Calculated properties

indium(III) oxide, (0001)-oriented film, ca. 10 Å thick
functional: GGA-PBEsol
a-axis lattice constant: 5.518 Å
mean nearest-neighbor separation: 2.083 Å
thickness excluding van der Waals radii: 7.365 Å

Ti3C2Ge [P63/mmc]
functional: GGA-PBEsol
a-axis lattice constant: 3.065 Å
lattice parameter c: 17.71 Å
experiment: a = 3.07, c = 17.76 Å

SiGeS2Se2, free-standing 2D crystal
functional: GGA-PBEsol
a-axis lattice constant: 3.404 Å
b lattice parameter: 5.957 Å
thickness excluding van der Waals radii: 2.842 Å

VPtS4 [P-3m1]
functional: r2SCAN+rVV10
a-axis lattice constant: 3.435 Å
lattice parameter c: 10.84 Å

cubic zirconium mononitride
functional: GGA-PBE
a-axis lattice constant: 4.594 Å
experiment: a = 4.574 Å (cubic)

Cd4S3Se [P-43m]
functional: GGA-PBE
a-axis lattice constant: 6.002 Å

cubic perovskite strontium hafnate
functional: GGA-PBE
a-axis lattice constant: 4.139 Å
experiment: a = 4.08 Å (perovskite, cubic perovskite cell)

SnSi6C7 [R3m]
functional: GGA-PBE
a-axis lattice constant: 3.165 Å
lattice parameter c: 54.62 Å

Ta2N [P-3m1], P substituting for N, 1 in 9
functional: GGA-PBEsol
a-axis lattice constant: 3.120 Å
lattice parameter c: 4.843 Å
doped-site bond distance d_avg, averaged over the 6 nearest neighbours: 2.314 Å
volume change per atom: 3.280 %

SnGeBi4Te8 [P-1], Br substituting for Te (site 2 of 4), 1 in 16
functional: r2SCAN+rVV10
a-axis lattice constant: 4.412 Å
b lattice parameter: 7.578 Å
lattice parameter c: 14.20 Å
doped-site bond distance d_avg, averaged over the 3 nearest neighbours: 3.097 Å
volume change per atom: -0.070 %

wurtzite GaN [P63mc], O substituting for N, 1 in 18
functional: GGA-PBE
a-axis lattice constant: 3.233 Å
lattice parameter c: 5.277 Å
doped-site bond distance d_avg, averaged over the 4 nearest neighbours: 2.051 Å
volume change per atom: 1.319 %

Pb3GeSi3C5 [P3m1]
functional: GGA-PBE
a-axis lattice constant: 3.562 Å
lattice parameter c: 17.84 Å

HfZrO4 [P21/m]
functional: GGA-PBEsol
a-axis lattice constant: 5.153 Å
b lattice parameter: 3.570 Å
lattice parameter c: 7.137 Å
ρ: 8.439 g cm⁻³
mean nearest-neighbor separation: 2.064 Å
conventional unit-cell parameter β: 90.01 deg

GeBrI [P3m1]
functional: rev-vdW-DF2
a-axis lattice constant: 4.135 Å
lattice parameter c: 6.561 Å

Hf8N5 [P-4m2]
functional: r²SCAN
a-axis lattice constant: 4.485 Å
lattice parameter c: 9.138 Å

SnSi4C5 [P3m1], N_C center (site 4 of 5), with 20% nitrogen
functional: GGA-PBEsol
a-axis lattice constant: 3.180 Å
lattice parameter c: 12.84 Å
doped-site bond distance d_avg, averaged over the 4 nearest neighbours: 1.899 Å
volume change per atom: -1.330 %

lithium hydride [I4/mmm], Zn_Li center, biaxial ε∥ = -1% on (001), doping level 1/27
functional: GGA-PBEsol
a-axis lattice constant: 2.787 Å
lattice parameter c: 4.070 Å
doped-site bond distance d_avg, averaged over the 6 nearest neighbours: 1.867 Å
volume change per atom: 1.094 %

rhombohedral potassium niobium oxide [R3m], Ti_Nb center, on 1 of 7 sublattice sites
functional: r²SCAN
a-axis lattice constant: 5.662 Å
lattice parameter c: 6.951 Å
doped-site bond distance d_avg, averaged over the 3 nearest neighbours: 1.884 Å
volume change per atom: -1.126 %

SnSi3 [P-4m2], In_Sn center, with 10% indium
functional: DFT-LDA
a-axis lattice constant: 3.989 Å
lattice parameter c: 5.717 Å
doped-site bond distance d_avg, averaged over the 4 nearest neighbours: 2.525 Å
volume change per atom: -0.080 %

Pt2Ni2GeSi3 [P4mm], Sb substituting for Si (next to 4 Ge, 5 Ni and 1 Pt), under -2% of biaxial strain in the (001) plane, 1 in 12
functional: GGA-PBE
a-axis lattice constant: 3.291 Å
lattice parameter c: 10.19 Å
doped-site bond distance d_avg, averaged over the 10 nearest neighbours: 2.749 Å
volume change per atom: 1.815 %

c-boron nitride
functional: GGA-PBE
a-axis lattice constant: 3.624 Å
ρ: 3.463 g cm⁻³
mean nearest-neighbor separation: 1.569 Å
minimum atomic pair distance r_min: 1.569 Å
experiment: a = 3.615 Å (cubic (fcc)), density 3.45 g/cm³ (zincblende, 298 K)

V2MnCoSb2 [R3m]
functional: GGA-PBE
a-axis lattice constant: 4.136 Å
lattice parameter c: 19.93 Å
ρ: 7.747 g cm⁻³
mean nearest-neighbor separation: 2.471 Å
minimum atomic pair distance r_min: 2.377 Å

KAg2SbS4 [I-42m]
functional: GGA-PBE
a-axis lattice constant: 6.797 Å
lattice parameter c: 9.200 Å
experiment: a = 6.886, c = 8.438 Å (crystal structure determination)

In3Ga2P2As3 [R3m]
functional: GGA-PBEsol
a-axis lattice constant: 4.123 Å
lattice parameter c: 50.72 Å